At the GGA-PBE level, Sn₂Cu₂AgNi₃ [#65] shows a cell parameter a of 7.945 Å, a unit-cell parameter b of 14.66 Å, a lattice parameter c of 3.979 Å, a mass density of 9.295 g/cm³, an average nearest-neighbor distance of 2.633 Å and a minimum distance from Sn to its nearest neighbors of 2.579 Å.
At the MACE-MPA-0+D3(BJ) (machine-learned potential) level, Tl8TeS3Se4 [P3m1] shows an average volume per atom of 31.0 Å^3/atom.
According to GGA-PBE, VF₂ (vanadium(II) fluoride) [#136] (+0.5% biaxial strain in the (001) plane) has a net spin moment of 1.00 μ_B/atom.
According to MACE-MPA-0 (machine-learned potential), GaAlHgS₄ [#3] (+3% shear strain between [010] and [100]) has a total energy per atom referenced to zero strain of 2.059 meV/atom and a stress in shear of 0.930 GPa.
According to PET-OMat-S (machine-learned potential), NbGaCS [#160] has a ΔHf of -0.19 eV per atom.
At the r²SCAN level, AlRbPBr [#9] (+1.5% biaxial strain in the (100) plane, other dimensions held) (remark: doubtful) shows a harmonic average of the effective mass of holes over crystal directions of 2.344 m₀.
At the PET-OMat-S (machine-learned potential) level, SnZn₄Se₄Te [#160] shows an average volume per atom of 30.2 Å^3/atom.
At the rev-vdW-DF2 level, Pb₂Si₃C₃Sn₂ [#160] shows a density of states within about 0.2 eV of the Fermi energy of 0.312 states/eV per atom.
According to PBE+U, NaLuCo2F8 [I422] has a ΔHf of -3.15 eV per atom.
According to PBE+U, Mn₆YNaO₈ [#146] has a maximum spin magnetic moment on a single atom of 4.480 μB.
At the GGA-PBE level, NbVK₂O₆ [#225] shows an average volume per atom of 12.1 Å^3/atom.
According to LDA, TiCrCN [#123] (-1% uniaxial strain along [100]) (remark: not the ground state) has a lattice parameter c of 4.058 Å, a mass density of 5.984 g/cm³, an average nearest-neighbor distance of 2.029 Å, a minimum distance from C to its nearest neighbors of 2.029 Å, a maximum first-shell C–neighbour separation r_max of 2.075 Å and an avg. transverse strain εT of 0.250 %.
According to MACE-MPA-0 (machine-learned potential), ScAlO3 [R32] (at 8 GPa) has an average volume per atom of 9.9 Å^3/atom. As measured, ScAlO3 (Pnma) at ambient pressure has a volume of 9.30 Å³/atom (293 K, diffraction).
According to PET-OMat-S (machine-learned potential), AlScB₄ [#47] has a Hill-averaged shear modulus GH of 141.1 GPa and a Young's modulus (Voigt–Reuss–Hill average) of 336.3 GPa.
According to RPBE, an ultrathin sheet of PtSe₂ (platinum diselenide) (-2% biaxial strain in its plane) has a calculated bandgap of 1.31 eV.
According to GGA-PBEsol, HfSiO₄ (hafnium orthosilicate) [#65] has a ΔHf of -2.95 eV per atom. Experiment gives HfSiO4 (I41/amd) a formation enthalpy of -2050 kJ/mol (powder, 298 K, drop solution calorimetry).
At the r2SCAN+D3(BJ) level, ordered AlTe₀.₃₇₅Se₀.₃₇₅S₀.₂₅ [#6] shows an average volume per atom of 26.4 Å^3/atom.
At the LDA level, CO2 [C2/c] shows an average volume per atom of 7.4 Å^3/atom. Measurements on CO2 (Pa-3) find a volume of 14.82 Å³/atom (150 K, diffraction).
At the GGA-PBEsol level, Ta2Nb2VMoN6 [P-6] (+3% uniaxial strain along [0001], other dimensions held) shows a density of states within about 0.4 eV of the Fermi energy of 0.368 states/eV per atom, a total energy per atom referenced to zero strain of 17.52 meV/atom and a uniaxial stress (tension positive) of 16.99 GPa.
According to SevenNet-0 (machine-learned potential), GaVO4 [P-421m] (remark: without LO-TO splitting) has a top zone-centre optical mode of 876 1/cm.
At the r²SCAN level, ordered Sn₀.₇₅Si₀.₂₅O₂ [#148] shows a harmonic average of the effective mass of holes over crystal directions of 2.891 m₀.
According to GGA-PBE, RhIr₃Mn₄Si₄ [#6] has an average volume per atom of 14.0 Å^3/atom.
According to PBE+D3(BJ), Ge₅SiP₆ [#8] (-1.2% uniaxial strain along [100]) has a maximum first-shell Ge–neighbour separation r_max of 2.479 Å and an avg. transverse strain εT of 0.144 %.
At the GGA-PBE level, VNF [#65] (on the lattice of NbNF) shows a calculated bandgap of 0.00 eV.